Calculated properties

Crystal, Space group, System, Functional, Result, observed
monoclinic H8NC3Cl, P21/c, +1.2% uniaxial strain along [010], r2SCAN meta-GGA, unit-cell parameter a 5.240 Å; lattice constant b 15.15 Å; c lattice constant 7.497 Å; mass density 1.252 g/cc; average nearest-neighbor distance 1.157 Å; d_min(H–first shell) 1.039 Å, "H8NC3Cl (P21/c): a = 5.255 Å (single crystal, 293 K, single-crystal X-ray diffraction, on the paper's own axes)"
monoclinic Hf4Co2NiPt, Pm, -, r2SCAN meta-GGA, unit-cell parameter a 5.188 Å; lattice constant b 4.118 Å; c lattice constant 6.480 Å; mass density 13.74 g/cc; average nearest-neighbor distance 2.634 Å; β (conventional cell) 108.7 deg, -
trigonal TiWAl10, P312, -, DFT (PBEsol), unit-cell parameter a 4.902 Å; c lattice constant 8.957 Å; mass density 4.468 g/cc; average nearest-neighbor distance 2.758 Å; d_min(Ti–first shell) 2.790 Å; longest center-to-vertex distance in the Ti coordination polyhedron 2.830 Å, -
tetragonal RuIn3, P42/mnm, -1.5% biaxial strain in the (110) plane, HSE06 hybrid DFT, unit-cell parameter a 6.991 Å; c lattice constant 7.157 Å; mass density 8.463 g/cc; average nearest-neighbor distance 2.648 Å; d_min(In–first shell) 2.620 Å; longest center-to-vertex distance in the In coordination polyhedron 2.755 Å, "unstrained RuIn3 (P42/mnm): a = 6.995, c = 7.236 Å (powder X-ray diffraction)"
tetragonal Sr4Zr3O10, I4/mmm, -1% uniaxial strain along [110], r2SCAN meta-GGA, unit-cell parameter a 4.133 Å; c lattice constant 29.32 Å; mass density 5.200 g/cc; average nearest-neighbor distance 2.208 Å; d_min(Zr–first shell) 2.066 Å; longest center-to-vertex distance in the Zr coordination polyhedron 2.105 Å, -
tetragonal Ta4W, I4/m, -, r2SCAN meta-GGA, unit-cell parameter a 7.350 Å; c lattice constant 3.255 Å; mass density 17.14 g/cc; average nearest-neighbor distance 2.782 Å, -
tetragonal Ta4FeP, P4/mcc, +2.4% biaxial strain in the (001) plane, r2SCAN meta-GGA, unit-cell parameter a 6.222 Å; c lattice constant 4.977 Å; mass density 13.97 g/cc; average nearest-neighbor distance 2.552 Å; d_min(Ta–first shell) 2.584 Å; longest center-to-vertex distance in the Ta coordination polyhedron 3.386 Å, "unstrained Ta4FeP (Nb4CoSi type, P4/mcc): a = 6.101, c = 5.006 Å (X-ray diffraction), density 14.45 g/cm³ (X-ray density, X-ray diffraction)"
Ba6IrO, P-31m, -, r2SCAN meta-GGA, unit-cell parameter a 7.760 Å; c lattice constant 7.417 Å; mass density 4.431 g/cc; average nearest-neighbor distance 2.840 Å, -